HSE06 gives Ga4 Ge1 Sb2 Te1 [#82] (temperature: 300, grain: 20) a HSE06 lattice thermal conductivity κ_lat in the c direction at 300 K from the phonon Boltzmann equation of 11.84 W m-1 K-1.
HSE06 gives MgAl2O4 spinel [#227] (temperature: 300) a HSE06 lattice thermal conductivity κ_lat in the c direction at 300 K from the phonon Boltzmann equation of 36.05 W m-1 K-1. In the lab, it shows a thermal conductivity of 14.6 W/(m K) (spinel, 300 K).
HSE06 gives corundum-type Ti2O3 [R-3c] (temperature: 300) a HSE06 lattice thermal conductivity κ_lat in the c direction at 300 K from the phonon Boltzmann equation of 23.66 W m-1 K-1. When it is measured, the thermal conductivity is 4.4 W/(m K) (corundum type, 298 K, lattice part).
HSE06 predicts that ordered Ga0.5Al0.5Sb [#115] (temperature: 300, grain: 20) has a HSE06 lattice thermal conductivity κ_lat in the c direction at 300 K from the phonon Boltzmann equation of 43.04 W m-1 K-1.
HSE06 predicts that ordered Mg0.5Zn0.5Se [#31] (temperature: 300) has a HSE06 lattice thermal conductivity κ_lat in the c direction at 300 K from the phonon Boltzmann equation of 12.56 W m-1 K-1.
HSE06 gives Lu1 Mo1 O4 [#2] (temperature: 300) a HSE06 lattice thermal conductivity κ_lat in the c direction at 300 K from the phonon Boltzmann equation of 5.75 W m-1 K-1.
HSE06 predicts that In2 S8 Zn5 [#3] (temperature: 300) has a HSE06 lattice thermal conductivity κ_lat in the c direction at 300 K from the phonon Boltzmann equation of 10.65 W m-1 K-1.
HSE06 gives ZnAlAsS [R3m] (temperature: 300) a HSE06 lattice thermal conductivity κ_lat in the c direction at 300 K from the phonon Boltzmann equation of 17.86 W m-1 K-1.
HSE06 predicts that O4 Pt1 Sn1 [#109] (temperature: 300) has a HSE06 lattice thermal conductivity κ_lat in the c direction at 300 K from the phonon Boltzmann equation of 48.51 W m-1 K-1.
HSE06 predicts that In1 Mg2 N4 Sb1 [#7] (temperature: 300) has a HSE06 lattice thermal conductivity κ_lat in the c direction at 300 K from the phonon Boltzmann equation of 43.00 W m-1 K-1.
HSE06 gives Ba1 N4 Sr2 U1 [#42] (temperature: 300) a HSE06 lattice thermal conductivity κ_lat in the c direction at 300 K from the phonon Boltzmann equation of 3.04 W m-1 K-1.
HSE06 predicts that CaGa4O7 [C2/c] (temperature: 300) has a HSE06 lattice thermal conductivity κ_lat in the c direction at 300 K from the phonon Boltzmann equation of 10.66 W m-1 K-1.
HSE06 gives Ag2CdSiS4 [Pc] (temperature: 300) a HSE06 lattice thermal conductivity κ_lat in the c direction at 300 K from the phonon Boltzmann equation of 0.75 W m-1 K-1.
HSE06 gives ordered Mg0.75Hg0.25S [#31] (temperature: 300) a HSE06 lattice thermal conductivity κ_lat in the c direction at 300 K from the phonon Boltzmann equation of 4.98 W m-1 K-1.
HSE06 predicts that Ag1 As2 Ga3 Se2 [#115] (temperature: 300) has a HSE06 lattice thermal conductivity κ_lat in the c direction at 300 K from the phonon Boltzmann equation of 1.59 W m-1 K-1.
HSE06 gives Al4 Cu1 In1 S8 [#216] (temperature: 300) a HSE06 lattice thermal conductivity κ_lat in the c direction at 300 K from the phonon Boltzmann equation of 6.73 W m-1 K-1.
HSE06 gives ordered Hg0.75Cd0.25Te [#215] (temperature: 300) a HSE06 lattice thermal conductivity κ_lat in the c direction at 300 K from the phonon Boltzmann equation of 1.10 W m-1 K-1.
HSE06 predicts that Mg2SnSiN4 [I-42m] (temperature: 300) has a HSE06 lattice thermal conductivity κ_lat in the c direction at 300 K from the phonon Boltzmann equation of 42.55 W m-1 K-1.
HSE06 gives epsilon-FeSi (temperature: 300) a HSE06 lattice thermal conductivity κ_lat in the c direction at 300 K from the phonon Boltzmann equation of 34.11 W m-1 K-1. Experiment gives it a thermal conductivity of 10.1 W/(m K) (293 K).
HSE06 predicts that Ge3 Na1 P3 [#26] (temperature: 300) has a HSE06 lattice thermal conductivity κ_lat in the c direction at 300 K from the phonon Boltzmann equation of 1.89 W m-1 K-1.
HSE06 gives tilasite (CaMg(AsO4)F) (temperature: 300) a HSE06 lattice thermal conductivity κ_lat in the c direction at 300 K from the phonon Boltzmann equation of 1.89 W m-1 K-1.
HSE06 predicts that Cu2 S4 Si1 Zn1 [#31] (temperature: 300) has a HSE06 lattice thermal conductivity κ_lat in the c direction at 300 K from the phonon Boltzmann equation of 6.92 W m-1 K-1.
HSE06 gives Al1 O6 Y3 [#36] (temperature: 300) a HSE06 lattice thermal conductivity κ_lat in the c direction at 300 K from the phonon Boltzmann equation of 5.88 W m-1 K-1.
HSE06 gives Cu2 S1 Se2 Sn1 [#9] (temperature: 300) a HSE06 lattice thermal conductivity κ_lat in the c direction at 300 K from the phonon Boltzmann equation of 2.44 W m-1 K-1.
HSE06 gives ordered Sc0.25Ga0.75N [#8] (temperature: 300) a HSE06 lattice thermal conductivity κ_lat in the c direction at 300 K from the phonon Boltzmann equation of 61.17 W m-1 K-1.
HSE06 predicts that AgMg2InTe4 [I-42m] (temperature: 300) has a HSE06 lattice thermal conductivity κ_lat in the c direction at 300 K from the phonon Boltzmann equation of 3.22 W m-1 K-1.
HSE06 predicts that tetragonal BaWO4 (temperature: 300) has a HSE06 lattice thermal conductivity κ_lat in the c direction at 300 K from the phonon Boltzmann equation of 1.94 W m-1 K-1. In experiments on it, the thermal conductivity is 2.256 W/(m K) (single crystal, along c, 323.15 K, laser flash diffusivity with measured specific heat and density).
HSE06 predicts that double perovskite Ba2ScTaO6 [Fm-3m] (temperature: 300) has a HSE06 lattice thermal conductivity κ_lat in the c direction at 300 K from the phonon Boltzmann equation of 6.92 W m-1 K-1.
HSE06 predicts that Mg2ZnAs2 [P3m1] (temperature: 300) has a HSE06 lattice thermal conductivity κ_lat in the c direction at 300 K from the phonon Boltzmann equation of 1.23 W m-1 K-1.
HSE06 predicts that Al2 Be1 Te4 [#82] (temperature: 300) has a HSE06 lattice thermal conductivity κ_lat in the c direction at 300 K from the phonon Boltzmann equation of 9.43 W m-1 K-1.
HSE06 predicts that hexagonal perovskite Ba5Nb4O15 (temperature: 300) has a HSE06 lattice thermal conductivity κ_lat in the c direction at 300 K from the phonon Boltzmann equation of 1.58 W m-1 K-1.
HSE06 predicts that langasite-type Ba3Ga3TaSi2O14 (temperature: 300) has a HSE06 lattice thermal conductivity κ_lat in the c direction at 300 K from the phonon Boltzmann equation of 3.53 W m-1 K-1.